Bi4O3Se3 (C2); r2SCAN+D3(BJ)-ATM; volume: 23.8 Å3/atom
gamma-TaNO, +0.75% uniaxial deformation along [010]; PET-OMAD-S+D3(BJ) (machine-learned potential); volume: 13.3 Å3/atom [lab value: unstrained TaNO (C2/m): volume = 13.51 Å³/atom (diffraction)]
rhombohedral KNbO3 (No. 160); LDA; volume: 12.8 Å3/atom [lab value: KNbO3 (P4mm): volume = 12.98 Å³/atom (diffraction)]
rhombohedral Sb, (0001) plane strained biaxially by +0.75%; PET-MAD-S 1.6 (machine-learned potential); volume: 31.9 Å3/atom [lab value: unstrained Sb (R-3m): volume = 30.21 Å³/atom (299 K, diffraction)]